In the lab, NiAl (Pm-3m) shows a volume of 11.96 Å³/atom (diffraction).
Task: estimate the PBEsol result for B2 NiAl (space group Pm-3m).
Answer: atomic volume 11.7 Å³/atom

Task: estimate the HSE06 result for Ti2ON2 (space group #1).
Answer: atomic volume 10.4 Å³/atom

Task: estimate the r2SCAN result for Cu9LaLi2 (space group #166) (slab: large) (remark: +2.32 eV and +1.85 eV on other faces).
Answer: E_ads(H) − E_ads(S) (r2SCAN) 1.90 eV

Q: What does r2SCAN+rVV10 give for SnHgK2Te4 (space group #121)?
A: The ΔHf is -0.69 eV/atom.

Q: What does r2SCAN+rVV10 give for GaNi4Y2Ge3 (space group #115)?
A: The ΔHf is -0.73 eV/atom.

Q: What does HSE06 with spin-orbit coupling where it matters, averaged at 300 K, over all directions give for ZnHfN2 (space group P3m1)?
A: The avg. mh* at the HSE06 level is 0.59 m0.

Task: estimate the r2SCAN result for thenardite (Na2SO4) (space group Fddd).
Answer: calculated bandgap 5.94 eV

Task: estimate the r2SCAN result for a (11-1) slab of AlGa7Gd24O48 (space group #8) (remark: may be polar).
Answer: surface energy γ 1.32 J m⁻²

As measured, Ru2SrO6 (P-31m) has a band gap of 0.4 eV (single crystal, 10 K, Ru L3 RIXS).
Task: estimate the r2SCAN result for Ru2SrO6 (space group #162).
Answer: calculated bandgap 1.07 eV

Task: estimate the r2SCAN result for a (0001) slab of AgRhBa2 (space group #194) (remark: on (0001), next to Ag, Ba and Rh).
Answer: dissociation barrier of adsorbed N2 (r2SCAN) 2.28 eV, r²SCAN barrier height Eb for dissociative chemisorption of gaseous N2 1.86 eV and r²SCAN transition state energy for dissociative chemisorption of N2 1.858 eV

Q: What does HSE06 give for BeCdSe2 (space group #122)?
A: The calculated Eg^dir is 2.81 eV.

Task: estimate the r2SCAN+rVV10 result for a (0001) slab of PtSr2 (space group #166).
Answer: surface energy γ 0.39 J m⁻²

Task: estimate the r2SCAN result for Pd3Se4 (space group #227).
Answer: elastic shear modulus 16 GPa and modulus of elasticity 46 GPa

Task: estimate the rev-vdW-DF2 result for BTe (space group #166).
Answer: ΔHf 0.18 eV/atom

Q: What does r2SCAN give for V2O11Se2 (space group #14)?
A: The B0 is 40 GPa.

Task: estimate the HSE06 result for NaZnAs (space group P4/nmm).
Answer: calculated bandgap 1.22 eV

Task: estimate the HSEsol result for Lu2ZrO5 (space group P-1).
Answer: atomic volume 12.8 Å³/atom

Q: What does r2SCAN give for Heusler AlHfCu2?
A: The ΔHf is -0.36 eV/atom.

Q: What does r2SCAN give for RuNbO4 (space group I41md)?
A: The elongation of the equilibrium crystal shape is 1.31, the ECS flatness is 1, the Wulff area fraction of the main facet family is 54 %, the weighted surface energy of the Wulff shape is 1.261 J m⁻², the 5 nm particle formation energy is -1.996 eV/atom and the sphericity of the Wulff shape is 0.89.

Q: What does r2SCAN give for Sr4Sn11TcO16 (space group Pm)?
A: The ΔHf is -1.73 eV/atom.

Q: What does RPBE give for a (010) slab of In4Se3 (space group #58) (remark: relaxed again to a b axis 10% longer than its try's)?
A: The E_ads(C) from RPBE is 4.98 eV.

Task: estimate the band alignment in G0W0 (on r2SCAN's bands) result for a (100) slab of GaScO3 (space group #12).
Answer: E_vac − E_VBM at the G0W0 level 8.06 eV and depth of the G0W0 conduction band minimum below the vacuum level at the most stable surface 1.96 eV

Task: estimate the the study of adsorption in HSE06+D4 (starting from r2SCAN's structures) result for the (11-20) surface of MgZnO2 (space group P3m1).
Answer: E_ads of OH (HSE06+D4) 1.69 eV

Q: What does r2SCAN give for a (110) slab of monoclinic Pt2LaGe2 (space group #14)?
A: The surface energy γ is 1.24 J m⁻².